First-principles data

We ran HSE12 on the (010) surface of Ba2MgAl2As4 in C2/m (4.0 Å film) and found that its theoretical lowest direct bandgap is 2.168 eV. When BaCuBi in I4₁md, no. 109 is calculated with hybrid DFT (HSE06) (remark: doubtful), the theoretical lowest direct bandgap is 0.327 eV. We ran DFT (LDA) on the (112̄0) face of Ca₂MgO₃ in P3̄m1, no. 164 (d_slab = 4.9 Å) and found that its theoretical lowest direct bandgap is 1.681 eV. We ran hybrid DFT (HSE06) on the (112̄0) face of YbZn₂As₂ in P3̄m1, no. 164 (d_slab = 4.1 Å) and found that its theoretical lowest direct bandgap is 1.841 eV. We ran HSEsol on the (001) face of potassium trichloride (KCl₃) in P1̄, no. 2 (d_slab = 15.2 Å) and found that its theoretical lowest direct bandgap is 3.700 eV. We ran HSE06+D3 on an ultrathin sheet of ZrPt₂Se₅Te in Cm, no. 8 (number of layers: 2) and found that its theoretical lowest direct bandgap is 1.258 eV. When the (010) face of Sr₅N₂S₂ in C2/m, no. 12 (d_slab = 4.9 Å) is calculated with hybrid DFT (HSE06), the theoretical lowest direct bandgap is 1.797 eV. We ran HSEsol on Sr2CdTeO6 in C2/m and found that its theoretical lowest direct bandgap is 3.405 eV. When Sr2CdTeO6 (P21/c) is measured, the band gap is 3.8 eV (powder, diffuse reflectance).